With r²SCAN, we obtain for Cl substituting for O (site 3 of 3) in Y2V2O7 (space group C2/m) (1 in 21) an a-axis lattice constant of 6.880 Å, a b of 9.205 Å, a c of 5.172 Å, a mean dopant–nearest-neighbour distance of 2.460 Å and a per-atom volume change ΔV/V0 of 1.637 %.

Calculations on a Pd-on-Ru substitution (next to 3 Ga, 5 Nb and 6 Ru) in GaRu4Nb3 (space group No. 166) (25% Pd doping) with r²SCAN yield an a-axis lattice constant of 4.384 Å, a c of 22.39 Å, an average distance from the dopant site to its 14 nearest neighbors of 2.930 Å and a per-atom volume change ΔV/V0 of 2.432 %.

Calculations on 3R-CuCNS with HSE yield an a-axis lattice constant of 3.891 Å, a c of 16.42 Å, a D_calc of 2.814 g/cm³, an average nearest-neighbor distance of 1.476 Å and an average nearest-neighbor distance for sulfur atoms of 1.664 Å. Experiment gives CuCNS (R3m) a = 3.856, c = 16.453 Å (β, 3R, single crystal, X-ray diffraction). Experiment gives CuCNS (phase not stated) a density of 2843 kg/m³ (298 K).

With HSE, we obtain for a Sb-on-P substitution (site 2 of 2) in CsSiP2O7F (space group No. 4) (site fraction 1/8) an a-axis lattice constant of 4.613 Å, a b of 8.094 Å, a c of 9.949 Å, an average distance from the dopant site to its 4 nearest neighbors of 1.865 Å and a per-atom volume change ΔV/V0 of 2.870 %.

Calculations on Ca4GeP (space group No. 123) with r²SCAN yield an a-axis lattice constant of 4.947 Å and a c of 6.970 Å.

With HSE, we obtain for PdCaSeO6 (space group No. 149) an a-axis lattice constant of 4.968 Å, a c of 5.049 Å, a D_calc of 4.947 g/cm³, an average nearest-neighbor distance of 1.875 Å and a shortest interatomic distance d_min of 1.791 Å.

Calculations on a Pd-on-Rh substitution in GaRh2Hf (space group No. 123) (site fraction 1/16) with r²SCAN yield an a-axis lattice constant of 4.184 Å, a c of 3.519 Å, an average distance from the dopant site to its 12 nearest neighbors of 2.822 Å and a per-atom volume change ΔV/V0 of 0.460 %.

With r²SCAN, we obtain for NiCoMo2 (space group No. 123) an a-axis lattice constant of 3.733 Å and a c of 3.715 Å.

With GGA-PBEsol, we obtain for CsCl-type TbMg an a-axis lattice constant of 3.764 Å. In the lab, it shows a = 3.778 Å (diffraction).

Calculations on a Zr-on-Cu substitution in CuCa2O3 (space group No. 71) (11.1% Zr doping) with r²SCAN yield an a-axis lattice constant of 3.244 Å, a b of 3.823 Å, a c of 12.25 Å, an average distance from the dopant site to its 4 nearest neighbors of 2.003 Å and a per-atom volume change ΔV/V0 of 2.194 %.

Calculations on a S-on-Te substitution in SnInAgTe4 (space group No. 82) (site fraction 1/20) with r²SCAN yield an a-axis lattice constant of 6.293 Å, a c of 12.29 Å, an average distance from the dopant site to its 3 nearest neighbors of 2.528 Å and a per-atom volume change ΔV/V0 of -1.309 %.

With r²SCAN, we obtain for Ba4La3YTe8 (space group R-3m) an a-axis lattice constant of 9.380 Å and a c of 23.70 Å.